First-principles data

According to r2SCAN, Nb2MoRu4Ag [P4/mmm] has a cell volume per atom of 15.3 Å^3/atom.
At the PBEsol level, RuO₂ [No. 136] shows a cell volume per atom of 10.3 Å^3/atom. As measured, RuO2 (P42/mnm) has a volume of 10.45 Å³/atom (diffraction).
According to PBEsol, hcp Lu has a cell volume per atom of 27.6 Å^3/atom. When it is measured, the volume is 29.50 Å³/atom (diffraction).
At the LDA level, MnCo₂Ge [No. 225] shows a cell volume per atom of 10.9 Å^3/atom.